Calculated properties

C₇H₁₃Cl₂N in P2₁2₁2₁, under 0.5 GPa pressure by HISS => calculated band gap 7.20 eV
V₂Pt₂Se₅Te₃ in P3m1 by r²SCAN+SOC => magnetic moment 0.22 μB per atom
MgAgZn₂Se₄ in Ama2 by SevenNet-l3i5 (machine-learned potential) => energy relative to the I-42m order 2.752 meV/atom
SnZr₂Se₃Te₂S in Cm by rev-vdW-DF2 => density of states within about 0.2 eV of the Fermi level 0.319 states/eV per atom
NbSe₂ in Pa3̄ by rev-vdW-DF2 => volume 21.6 Å³ per atom; vs measured: NbSe2 (P-6m2): volume = 21.56 Å³/atom (diffraction)
Hf₂VAl in P4/mmm by TASK => spin polarisation near the Fermi level -69.19 %, largest spin moment on one atom 2.164 μB
HfFe₂Pd₉ in P4/mmm, +2% (110) biaxial strain by DFT-r2SCAN => density of states within about 0.4 eV of the Fermi level 0.623 states/eV per atom, spin polarisation near the Fermi level -30.58 %, largest spin moment on one atom 3.567 μB
HoBi₂O₄I in P4/mmm by PBEsol+SOC => calculated band gap 0.46 eV
Ga2Te2S3 in C2/m by r²SCAN+D3(BJ) => electron effective mass 0.39 electron masses
SnZn₄S₃Se₂ in Imm2 by WC => hole mass (harmonic mean over directions) 1.260 m_e
LuAlSi₂ in P3̄m1 by DFT-r2SCAN => formation energy -0.41 eV per atom
NiNb₂O₆ in P4₂/mnm by PBEsol+DMFT => largest lasting moment of a d shell in the paramagnet 1.848 μB, largest instantaneous moment of a d shell 1.895 μB
Na2HgSnS2Te2 in Fmm2, +1.5% uniaxial strain along [001] by DFT-HSE06 => calculated smallest direct gap 0.954 eV
In₂B₄PSb₅ in P3m1, -1.5% (0001) biaxial strain by r²SCAN+rVV10 => volume 21.4 Å³ per atom
BaPdS₂O in Cmcm by vdW-DF3-opt2 => density of states within about 0.2 eV of the Fermi level 0.488 states/eV per atom
NiCu₁₀Al₃ in P3m1, under 12 GPa pressure by DFT-PBEsol => calculated band gap 0.00 eV